Task: estimate the r2SCAN+D3(BJ) result for a 2D slab of alpha-AgF2 (Pbca) (number of layers: 2).
Answer: mean NN distance 2.064 Å, thickness between the outermost atoms 4.341 Å and average layer spacing d_avg 2.911 Å

Q: What does optB86b-vdW give for monoclinic Nb2As3P (Cm)?
A: The calculated energy band gap is 0.0 eV.

Task: estimate the r2SCAN+D3(BJ) result for a sheet of Sb2SeTe2 (R3m) (1 layer) (remark: doubtful).
Answer: ionization potential (IP) 5.0 eV

Q: What does DFT-r2SCAN give for the (010) surface of TiNbB2 (Amm2) (6.5 Å film)?
A: The electronic density of states near the Fermi level (within about 0.2 eV) is 0.663 states/eV per atom.

Q: What does HSE06@PBE give for a neutral S-on-Se antisite in Ga2SeS (P-6m2) (32-atom cell)?
A: The calculated max. energy gap near E_F is 1.793 eV and the calculated ε(lowest unoccupied) − ε(highest occupied) is 1.793 eV.

Task: estimate the DFT-PBE result for orthorhombic intermetallic Mg5Al2Zn (Amm2).
Answer: enthalpy of formation 0.0 eV per atom

Q: What does DFT-PBEsol give for orthorhombic intermetallic Ta2WMo2 (010) (Fmmm) (thickness t = 9.1 Å)?
A: The electronic density of states near the Fermi level (within about 0.2 eV) is 0.711 states/eV per atom.

Q: What does PET-OMat-S (machine-learned potential) give for Al3InN4 (Pm-3m)?
A: The ΔE_mix vs. Fm-3m AlN and Fm-3m InN is 258.6 meV per atom.

Task: estimate the r2SCAN+D3(BJ) result for a 2D slab of 2H-PbI2 (number of layers: 2).
Answer: mean NN distance 3.244 Å, thickness between the outermost atoms 10.84 Å and average layer spacing d_avg 7.085 Å

Task: estimate the DFT-PBE result for the (0001) surface of Sr3CrN3 (P63/m) (13.1 Å film) (remark: doubtful).
Answer: calculated energy band gap 0.0 eV

Task: estimate the HSE06@PBE result for the (001) surface of HAlO2 (Pa-3) (4.8 Å film).
Answer: conduction band minimum below the vacuum level 2.1 eV

Q: What does DFT-PBEsol give for BaSrNF (R3m) (remark: doubtful)?
A: The hole effective mass (harmonic mean over directions) is 3.772 m_e.

Q: What does Stillinger-Weber (force field) give for a neutral Si_i center in Si-III (32 atoms per supercell, pure elements as reference)?
A: The E_f is 2.5 eV.

Q: What does MACE-MPA-0 (machine-learned potential) give for a neutral V_S center (next to 2 Sn and 1 Ti) in monoclinic hafnium titanium tin sulfide (HfTiSn2S8) (C2/m) (24 atoms per supercell, pure elements as reference)?
A: The E_f is 0.9 eV.

Q: What does DFT-PBE give for a 2D slab of Si3H (Br substituted for the outermost H atoms)?
A: The ionization potential (IP) is 5.4 eV.

Task: estimate the r2SCAN+rVV10 result for a (11-20)-oriented surface of trigonal indium gallium antimonide (InGaSb2) (P3m1) (thickness t = 4.5 Å).
Answer: ionization potential (IP) 5.3 eV

Q: What does DFT-PBEsol give for a Cd_Y center in wakefieldite (VYO4) (x_Cd = 25%)?
A: The calculated max. energy gap near E_F is 3.050 eV and the calculated ε(lowest unoccupied) − ε(highest occupied) is 0.000 eV.
In experiments on undoped VYO4 (I41/amd), the band gap is 3.7 eV (phosphor host, Eu activated).

Task: estimate the DFT-PBE result for α-quartz GeO2 (P3221).
Answer: volume per atom 14 Å³/atom
In the lab, GeO2 (P3221) shows a volume of 13.54 Å³/atom (298 K, diffraction).

Q: What does rev-vdW-DF2 give for rhombohedral GeSe?
A: The volume per atom is 23 Å³/atom.
Experiment gives GeSe (Pnma) a volume of 22.57 Å³/atom (diffraction).

Q: What does PET-OMat-S (machine-learned potential) give for a (11-20)-oriented surface of hexagonal chromium selenide (CrSe) (P6_3/mmc) (thickness t = 3.7 Å) (remark: not the ground state)?
A: The surface energy γ is 0.2 J m-2.

Q: What does PBE+D3(BJ) give for a 2D slab of orthorhombic molybdenum rhenium sulfide (MoReS4) (Pmma) (number of layers: 2)?
A: The energy of cleavage is 0.6 J m-2.

Task: estimate the DFT-r2SCAN result for D024 Pd3Hf.
Answer: electronic density of states near the Fermi level (within about 0.4 eV) 0.147 states/eV per atom

Q: What does DFT-PBE give for Ba2SrCdFe2O6 (C2/m)?
A: The electronic density of states near the Fermi level (within about 0.4 eV) is 0.326 states/eV per atom, the spin polarisation of the electronic states near the Fermi level is -48.80 %, the highest spin magnetic moment among all atomic sites is 3.030 μB and the ΔE_mix vs. C2/m Sr3CdFe2O6 and C2/m Ba3CdFe2O6 is 5.521 meV per atom.

Task: estimate the PW91 result for rock-salt NiH (110) (thickness t = 21.1 Å) (remark: doubtful).
Answer: electronic density of states near the Fermi level (within about 0.2 eV) 0.482 states/eV per atom

Task: estimate the DFT-PBE result for a neutral V_O center (next to 1 Sc and 2 Ta) in orthorhombic scandium tantalum oxide (ScTaO4) (Cmmm) (24-site supercell).
Answer: average outward breathing displacement of the defect's nearest neighbours -0.018 Å and largest displacement magnitude among host-lattice atoms 0.264 Å

Q: What does DFT (LDA) give for rutile VO2 (100) (P4_2/mnm) (thickness t = 9.1 Å) (remark: doubtful)?
A: The electronic density of states near the Fermi level (within about 0.2 eV) is 0.669 states/eV per atom.

Task: estimate the PET-OMat-S+D3(BJ) (machine-learned potential) result for a 2D slab of rhombohedral WS2 (number of layers: 5).
Answer: energy of cleavage 0.5 J m-2

Task: estimate the DFT (LDA) result for a neutral Sn vacancy in HfSnO4 (Cmmm) (under +1.6% of biaxial strain in the (100) plane ({110} on the underlying tetragonal axes), 24-atom cell, from the pure elements) (remark: doubtful: it includes the strain energy of another functional's geometry).
Answer: E_f 12.3 eV

Task: estimate the revPBE result for CsNaAu2 (P4/mmm) (remark: doubtful: it includes the strain energy of another functional's geometry).
Answer: enthalpy of formation -0.3 eV per atom

Q: What does DFT-PBE give for monoclinic SnSiO4 (P2_1)?
A: The enthalpy of formation is -2.0 eV per atom.

Q: What does DFT-r2SCAN give for a neutral N-on-C antisite in Hf3CN2 (I4/mmm) (30-atom cell, from the pure elements)?
A: The E_f is -1.3 eV.

Q: What does DFT-PBE give for a neutral V_F center (site 1 of 3) in a sheet of CaFCl (36-site supercell)?
A: The thickness between the outermost atoms is 10.70 Å, the average outward breathing displacement of the defect's nearest neighbours is 0.083 Å and the largest displacement magnitude among host-lattice atoms is 0.458 Å.